[mBEEF] TiV2Ru (F-43m), at 3 GPa: V/N = 14 Å³/atom
[DFT-r2SCAN] MoPtGe (No. 11): V/N = 15 Å³/atom
[DFT-HSE06] BaAl2PtAu (I4mm): V/N = 23 Å³/atom
[DFT-PBEsol] Cd3ZnS3Te (P3m1): V/N = 25 Å³/atom
[DFT-HSE06] In2AlGaSe4 (No. 121): V/N = 26 Å³/atom
[TM] Al4PAs2Sb (No. 82): V/N = 23 Å³/atom
[DFT-r2SCAN] AgCuAl3 (No. 107): V/N = 15 Å³/atom
[DFT-HSE06] Au2TeSe (No. 36) (remark: doubtful: it relaxed to a cell whose proportions differ from the given one's by over 8%): V/N = 26 Å³/atom
[TM] Y3AsTe2 (P-3m1), +1.5% biaxial strain in the (0001) plane: V/N = 27 Å³/atom
[r2SCAN+SOC] Au2CuAl (No. 65): V/N = 15 Å³/atom
[DFT-HSE06] SrCu (No. 166): V/N = 32 Å³/atom
[PBEsol+D3(BJ)] AgAlSe2 (No. 156): V/N = 20 Å³/atom [lab value: AgAlSe2 (I-42d): volume = 23.83 Å³/atom (diffraction)]
[DFT-r2SCAN] HfZrSi2As2 (No. 99): V/N = 18 Å³/atom
[MACE-MPA-0 (machine-learned potential)] Ba2AsI (No. 160): V/N = 43 Å³/atom
[DFT-r2SCAN] MgCa2F6 (No. 162), -3% strain applied along the [0001] axis: V/N = 13 Å³/atom
[rVV10] GeSnS2Se2 (No. 8) (remark: doubtful: it relaxed to a cell whose proportions differ from the given one's by over 8%): V/N = 24 Å³/atom